Compound  Symmetry  System  Theory  Remark  Result  experiment
(11-20) Au3Zn surface  No. 187  7.3 Å thick film  HSEsol  -  work function φ 4.70 eV  -
Ag2H2F5  Immm  (010) surface, 9.6 Å film  HSE03  -  calculated E_g 0.00 eV  -
Ta3WO6  No. 146  substitutional vanadium on the Ta site (site 3 of 3), sublattice concentration 1/12  DFT (PBEsol)  -  spin polarisation of the electronic states near the Fermi level 1.01 %; net magnetic moment of the simulation cell (spin only) 1.576 Bohr magnetons; maximum local spin moment 1.448 Bohr magnetons  -
Pt2GeSi  Pmma  (100) surface, 7.3 Å film  r2SCAN+rVV10  -  work function φ 5.07 eV  -
NaCN4H3O  No. 51  -  HSE06+D3  -  cell parameter a 6.325 Å; lattice parameter b 5.792 Å; length of lattice vector c 5.582 Å  a = 6.45, b = 5.868, c = 5.624 Å (diffraction, on the paper's own axes)
TaMn2Si  Fm-3m  (110) surface, 8.2 Å film  DFT (r2SCAN)  doubtful  work function φ 4.56 eV  -
BaZn3P3  No. 223  substitutional Mg on the Zn site, sublattice concentration 1/12  DFT (PBEsol)  -  N(E) within ~0.4 eV of E_F 0.192 states/eV per atom  -
(1 0 1) HfTa4Si3 surface  No. 140  9.0 Å thick film  DFT (PBEsol)  -  work function φ 4.20 eV  -
MgHfAs2  R3m  (11-20) surface, 7.6 Å film  BEEF-vdW  -  EA 4.36 eV  -
Zn4STe3  No. 160  neutral Zn-on-Te antisite defect (site 3 of 3), cell size N_atoms = 32  hybrid DFT (HSE06)  -  calculated ε(lowest unoccupied) − ε(highest occupied) 0.000 eV  -
Cd2Hg2SiGeSe8  No. 5  -  hybrid DFT (HSE06)  -  energy of mixing ΔE_mix (reference states: CdHgGeSe4 and CdHgSiSe4, both in space group I-4) 0.428 meV per atom  -
Cd2Hg3Se2TeS2  No. 6  -  mBEEF  -  average volume per atom 29.2 A^3/atom  -
Na2H2Cl3F  No. 6  -  hybrid DFT (HSE06)  -  average volume per atom 19.8 A^3/atom  -
BeCdZnTe3  No. 156  neutral Te-on-Cd antisite defect, cell size N_atoms = 24  DFT (PBEsol)  -  calculated largest spacing between adjacent energy levels near the Fermi level 0.452 eV; calculated ε(lowest unoccupied) − ε(highest occupied) 0.452 eV  -
(1 1 0) Pb4GeTe5 surface  No. 79  7.1 Å thick film  HSEsol  -  EA 3.32 eV  -
TaSn3S4Se4  No. 6  -  DFT (LDA)  -  N(E) within ~0.4 eV of E_F 0.232 states/eV per atom  -
InSn2Sb  I-42d  (110) surface, 4.6 Å film  hybrid DFT (HSE06)  -  calculated direct band gap 0.346 eV  -
(1 1 0) Y2PtAl surface  No. 123  7.5 Å thick film  DFT (PBEsol)  -  surface energy σ 1.29 J/m2  -
R-phase BiFeO3  -  substitutional Au on the Fe site, sublattice concentration 1/8  hybrid DFT (HSE06)  -  calculated largest spacing between adjacent energy levels near the Fermi level 2.329 eV; calculated ε(lowest unoccupied) − ε(highest occupied) 2.329 eV; net magnetic moment of the simulation cell (spin only) 3 Bohr magnetons; maximum local spin moment 4.064 Bohr magnetons  -
(1 0 1) Pd2Cu surface  No. 139  13.2 Å thick film  HISS  doubtful: it includes the strain energy of another functional's geometry  surface energy σ 1.56 J/m2  -
(11-20) BaAu3Si surface  No. 160  6.8 Å thick film  DFT (PBEsol)  doubtful: the cells may differ in a second way, such as a distortion that only some of them made, so their differences needn't come from the stated change  work function φ 3.91 eV  -
Mg3Pt2PdGa3  P-62m  (10-10) surface, 12.0 Å film  DFT (PBEsol)  -  surface energy σ 1.36 J/m2  -
MgZn2S3  No. 119  neutral vacant Mg site, cell size N_atoms = 30  AK13  -  net magnetic moment of the simulation cell (spin only) 2 Bohr magnetons; maximum local spin moment 0.252 Bohr magnetons  -
SrBi2O6  No. 162  substitutional Mg on the Bi site, sublattice concentration 1/6  r2SCAN+rVV10  -  net magnetic moment of the simulation cell (spin only) 3 Bohr magnetons; maximum local spin moment 0.468 Bohr magnetons  -
CsYMnBr6  P312  (11-20) surface, 3.5 Å film  hybrid DFT (HSE06)  -  mean nearest-neighbour (NN) spacing 2.673 Å; slab thickness d between the centres of the outermost atoms 3.648 Å; shortest interatomic distance 2.431 Å  -
stannite Cu2HgSnSe4  No. 121  -  PBEsol0  -  calculated largest spacing between adjacent energy levels near the Fermi level 0.794 eV; calculated ε(lowest unoccupied) − ε(highest occupied) 0.794 eV  band gap = 0.17 eV (tetragonal)
Ca4Tl4S4BrCl3  R3m  -  rev-vdW-DF2  -  directionally averaged hole effective mass (harmonic mean) 0.640 m₀; energy of mixing ΔE_mix (reference states: CaTlSCl and CaTlSBr, both in space group R3m) 0.593 meV per atom  -
(11-20) Rb4SeTe surface  No. 166  5.8 Å thick film  N12-SX  -  EA 1.23 eV  -
PtAu  No. 129  neutral Au-on-Pt antisite defect, supercell size: 36 atoms, chemical potential limit: Au-rich  DFT (r2SCAN)  -  formation energy 0.09 eV  -
La8P4Se2S  C2/m  -  r2SCAN+D4  -  calculated E_g 0.00 eV  -
SrRh2Ga2  No. 67  substitutional Si on the Ga site (4-fold site), sublattice concentration 1/12  hybrid DFT (HSE06)  -  N(E) within ~0.4 eV of E_F 0.325 states/eV per atom  -
LaIrSbO  No. 129  -  SevenNet-l3i5 (machine-learned potential)  -  bulk elastic modulus 76 GPa  -